SnMoS2Se2, isolated sheet / HSE03 / work function: 5.88 eV
WMoSe2Te2 (P3m1), uniaxially strained by +1.5% along [11-20] / LDA (remark: doubtful) / electron effective mass: 0.56 m_e
HfSi3O8 (Fmm2), at 1.5 gigapascals / PBE / volume: 20.3 Å³/atom
GeC (P-6m2) / PBEsol+D3(BJ) / formation energy: 1.44 eV/atom
NiCuAl (Fmmm) / PBEsol / density: 6.566 g/cm³ / mean distance to the nearest neighbour: 2.415 Å / lattice constant a: 4.642 Å / lattice constant b: 7.469 Å / lattice constant c: 8.709 Å / mean distance from the Ni site to its first shell of neighbours: 2.530 Å
ZnTe, uniaxially strained by -4.5% along [110] / PBE / energy relative to the unstrained cell: 12.22 meV/atom / uniaxial stress, positive in tension: -3.005 GPa
BaMgSe2 (R-3m) / PBE+D4 / formation energy: -1.56 eV/atom
In4AlSb2As3 (R3m) / PET-OMAD-S (machine-learned potential) / volume: 29.6 Å³/atom
CdZnSe2 (P3m1) / SevenNet-l3i5+D3(BJ) (machine-learned potential) / bulk modulus: 54 GPa
Ga2O3 (P-3m1) / PBE (remark: doubtful: it relaxed to a cell whose proportions differ from the given one's by over 8%) / hole mass (harmonic mean over directions): 2.153 m_e
InGa3Al2P6 (P-4m2), -1% isotropic strain within the (110) plane / PBEsol / volume: 20.8 Å³/atom
ScCoGa5 (P4/mmm) / PBEsol (remark: doubtful: it includes the strain energy of another functional's geometry) / formation energy: -0.50 eV/atom
TiZrS4 (P3m1), uniaxially strained by -1.5% along [11-20] / GLLB-SC / hole mass (harmonic mean over directions): 0.435 m_e
Au2BiScO4 (P-3m1) / PBEsol / electron effective mass: 0.49 m_e
L12 PdAu3 (Pm-3m) / PBEsol (remark: without LO-TO splitting) / highest zone-center phonon: 174 cm-1
GeSn5O6 (Cm) / MACE-MPA-0 (machine-learned potential) / volume: 18.7 Å³/atom
VSe2, sheet, +1% biaxial strain in its plane / PBE (remark: not the ground state) / work function: 5.02 eV
Ti2SiGe (Pmmm) / optB88-vdW / density of states within about 0.2 eV of the Fermi level: 0.621 states/eV per atom
Cd3HgTe4 (P-43m) / Stillinger-Weber (force field) / volume: 33.9 Å³/atom
InGa3Se2S2 (P3m1), +2% isotropic strain within the (0001) plane / LDA / hole mass (harmonic mean over directions): 0.163 m_e / energy relative to the unstrained cell: 6.621 meV/atom / mean in-plane stress, positive in tension: 2.212 GPa
B20 OsSi / PBE / lowest optical phonon at the zone centre (negative if imaginary): 121.2 cm⁻¹
SnGe3O7 (C2) / r2SCAN / formation energy: -1.62 eV/atom
Mg2Mn2As (Fmm2) / PBE / lattice constant a: 6.852 Å / lattice constant b: 8.442 Å / lattice constant c: 6.226 Å
Pb2ZrTiO6 (Pmm2) / RPBE (remark: doubtful: it relaxed to a cell whose proportions differ from the given one's by over 8%) / electron effective mass: 1.32 m_e
GeSi2O6 (C222), +1% axial strain along [100] at fixed cross-section / PBE / electron effective mass: 0.54 m_e
C14 SrMg2 (P63/mmc) / PET-OMAD-S (machine-learned potential) / formation energy: -0.11 eV/atom [expt.: formation enthalpy = -21.3 kJ/mol, or -0.0737 eV/atom (Laves phase)]
Al6PAs3Sb2 (P3m1) / r2SCAN / calculated smallest direct gap: 0.793 eV
AlBNAs (P3m1) / r2SCAN / elastic Debye temperature: 735.4 K
W2Se3Te, sheet / HSE06 / calculated smallest direct gap: 1.911 eV
rutile HfO2, +3.6% isotropic strain within the (001) plane / MACE-MPA-0 (machine-learned potential) / volume: 13.4 Å³/atom [expt.: unstrained HfO2 (P21/c): volume = 11.53 Å³/atom (diffraction)]
IrPtSi2 (Pmn21) / PET-OMat-S (machine-learned potential) / shear modulus (Hill average): 95.95 GPa / Young's modulus (Hill average): 248.6 GPa
Cu2CdSnO4 (P-3m1), +1% biaxial strain in the (10-10) plane, other dimensions held / PBEsol / spin polarisation near the Fermi level: -36.65 % / largest spin moment on one atom: 0.180 μB / energy relative to the unstrained cell: 2.276 meV/atom / mean in-plane stress, positive in tension: 2.763 GPa